First-principles data

| Formula | Space group | Case | measured | Theory | Remark | Formation energy [eV per atom] |
|---|---|---|---|---|---|---|
| SnSi₂ | Cm, #8 | - | - | PET-MAD-S 1.6 (machine-learned potential) | - | 0.14 |
| antifluorite lithium sulphide | Fm-3m, #225 | - | formation enthalpy = -441.4 kJ/mol (298 K) | PET-MAD-S 1.6+D3(BJ) (machine-learned potential) | - | -1.60 |
| Ti₂InN₃ | P-3m1, #164 | - | - | PBE | doubtful: it includes the strain energy of another functional's geometry | -0.91 |
| Cd₂AsI | P3m1, #156 | atomically thin sheet, 1 layer thick | - | LDA | - | -0.26 |
| CuNiAl | I4mm, #107 | - | - | PBE | - | -0.33 |
| PdPtSn₈ | C222, #21 | - | - | PBEsol | - | -0.32 |
| Zn₂CdS₃ | Cmc2₁, #36 | - | - | r2SCAN | - | -0.92 |
| CoSbO4 | I-4m2 | - | - | PBE | doubtful | -1.13 |
| Bi₅SbSe₉ | - | atomically thin sheet | - | optB88-vdW | - | -0.27 |
| Ga₅AsSb₄ | Imm2, #44 | - | - | WC | doubtful: it includes the strain energy of another functional's geometry | -0.14 |
| Mg₂CdIn₂SiO₈ | Cm, #8 | - | - | rSCAN | doubtful: it includes the strain energy of another functional's geometry | -2.29 |
| Zn₂CdSSe₂ | P1, #1 | - | - | PBE | doubtful: it includes the strain energy of another functional's geometry | -0.68 |
| InAl | Pm, #6 | - | - | LDA | doubtful: it includes the strain energy of another functional's geometry | 0.13 |
| CuAlTe2 | I-42d | - | - | PET-OMAD-S (machine-learned potential) | - | -0.28 |
| thenardite (anhydrous sodium sulfate) | - | - | formation enthalpy = -1384.5 kJ/mol (298 K) | PBEsol+D3(BJ) | doubtful: it includes the strain energy of another functional's geometry | -1.98 |
| orthorhombic MgSiN2 | Pna21 | - | - | PBEsol | doubtful: it includes the strain energy of another functional's geometry | -1.31 |